- AuGaHgY (F-43m), in the unit cell of MgYAuGa: PBEsol (remark: without LO-TO splitting) highest zone-center phonon 166 cm-1
- Ca6S2Se3Te (C2/m): PBEsol bulk modulus 52 GPa
- In4GaN5 (R-3m): PBEsol volume 11.9 Å³/atom
- Mn4SSeTe3Zn (Cm): PBEsol (remark: not the ground state) density of states within about 0.2 eV of the Fermi level 0.450 states/eV per atom, spin polarisation near the Fermi level -54.52 %, largest spin moment on one atom 4.308 μB
- AlAs2In3PSb (Cm): PET-MAD-S 1.6 (machine-learned potential) elastic Debye temperature 257.6 K
- AgIrS2 (R3m): GW (G0W0 from r²SCAN) calculated smallest direct gap 0.922 eV
- AlO6Pb2Ta (Fm-3m): PBEsol hole mass (harmonic mean over directions) 0.430 m_e, shear modulus (Hill average) 97.83 GPa, Young's modulus (Hill average) 250.2 GPa, elastic constant C11 297.9 GPa, elastic constant C12 133.8 GPa, elastic constant C44 110.1 GPa
- Ag2AuNi (R3m): MACE-MPA-0 (machine-learned potential) lowest optical phonon at the zone centre (negative if imaginary) 47.71 cm⁻¹
- BaHfO8V2 (P-3m1), ε_biax = +2% in the (10-10) plane: BEEF-vdW calculated smallest direct gap 2.971 eV
- Pb6S3Se2 (C2): HSE06 volume 28.9 Å³/atom
- Ag3Pt (Pm-3m), under an applied pressure of 2 GPa: r2SCAN (remark: doubtful) density of states within about 0.2 eV of the Fermi level 0.254 states/eV per atom
- zinc-blende CdS (F-43m): r2SCAN static dielectric constant 9.1 [measured: CdS (hexagonal, P63mc): static permittivity = 8.9 (single crystal)]
- F2LaS2Sb (Pmn2_1), (001) biaxial strain, ε∥ = +2.25%, ε⊥ = 0: PBEsol calculated band gap 1.66 eV
- Al2Ta (Cmmm): RPA@r²SCAN formation energy -0.25 eV/atom
- BaSrMo2O8 (Pm), +0.8% biaxial strain in the (100) plane: PBEsol (remark: without LO-TO splitting) highest zone-center phonon 909 cm-1 [measured: unstrained BaSrMo2O8 (alloy, I41/a): highest zone-centre phonon = 892 cm⁻¹ (FT-Raman)]
- SnTi2 (P6_3/mmc), ε_biax = -1.5% in the (0001) plane: r2SCAN lattice constant a 4.659 Å, lattice constant c 5.652 Å, density 6.704 g/cm³, mean distance to the nearest neighbour 2.735 Å, shortest distance from Ti to its first shell of neighbours 2.690 Å, longest distance from Ti to its first shell of neighbours 3.038 Å [measured: unstrained SnTi2 (hP6, P63/mmc): a = 4.65 Å]
- AlAsIn5Sb5 (P3m1): PET-OMAD-S (machine-learned potential) (remark: without LO-TO splitting) highest zone-center phonon 309 cm-1
- Tl2HgSiSe4 (I-42m): SevenNet-0 (machine-learned potential) (remark: without LO-TO splitting) highest zone-center phonon 350 cm-1
- LuNi2Si2 (I4/mmm): HSE06 lowest optical phonon at the zone centre (negative if imaginary) 139.3 cm⁻¹
- HfIrRuTl (F-43m): PET-OMAD-S (machine-learned potential) shear modulus (Hill average) 86.08 GPa, Young's modulus (Hill average) 226.3 GPa, elastic constant C11 279.6 GPa, elastic constant C12 164.9 GPa, elastic constant C44 113.0 GPa, Poisson's ratio (Hill average) 0.314
- Cl6CrMg (R-3): r2SCAN lowest optical phonon at the zone centre (negative if imaginary) 107.8 cm⁻¹
- AlAsHNa (P6_3mc), under an applied pressure of 6 GPa: PBEsol+D3(BJ)-ATM (remark: without LO-TO splitting) highest zone-center phonon 1726 cm-1
- BeAg2GeTe3Se (P1): PBEsol (remark: without LO-TO splitting) highest zone-center phonon 474 cm-1
- CaZn5S4Te2 (P3m1): r²SCAN+SOC calculated smallest direct gap 0.409 eV